Calculated properties

rhombohedral ordered Sc0.4In0.6N (#160)
functional: HSE
theoretical bandgap: 1.8 eV

Cd2SeS (P3m1)
functional: M08-HX
theoretical bandgap: 3.9 eV

La2Pt3PdSn2 (P3m1), (11-20) surface, 11.5 Å film
functional: GGA-PBEsol
theoretical bandgap: 0.0 eV

layered perovskite Sr2VO4, (001) surface, film 18.9 angstroms in thickness
functional: GGA-PBEsol
theoretical bandgap: 0.0 eV
expt.: Sr2VO4 (I4/mmm): band gap = 0.2 eV (film, optical conductivity)

hexagonal Ir1 Lu1 Sn1 (#189), (10-10) surface, film 19.3 angstroms in thickness
functional: HSE
theoretical bandgap: 0.0 eV

tetragonal C2 Hf1 N1 Ti2 (#107), (110) surface, film 6.6 angstroms in thickness
functional: HSE
theoretical bandgap: 0.0 eV

rhombohedral Au1 N1 Sr2 (#160)
functional: vdW-DF3-opt2
theoretical bandgap: 0.6 eV

monoclinic Pt3 Sn4 (#12), (001) surface, film 5.4 angstroms in thickness
functional: HSE
theoretical bandgap: 0.0 eV

hexagonal Ga1 Hf2 Mn3 (#194), (10-10) surface, film 8.5 angstroms in thickness
functional: HSE
theoretical bandgap: 0.0 eV

Ir6Rh6TiAl3 (Fmm2)
functional: r²SCAN
theoretical bandgap: 0.0 eV

tetragonal ordered Hf0.5Zr0.5PdCuIn (#115)
functional: GGA-PBEsol
theoretical bandgap: 0.0 eV

rhombohedral ordered Cd0.2Zn0.8S0.4Se0.6 (#160)
functional: optB86b-vdW
theoretical bandgap: 1.1 eV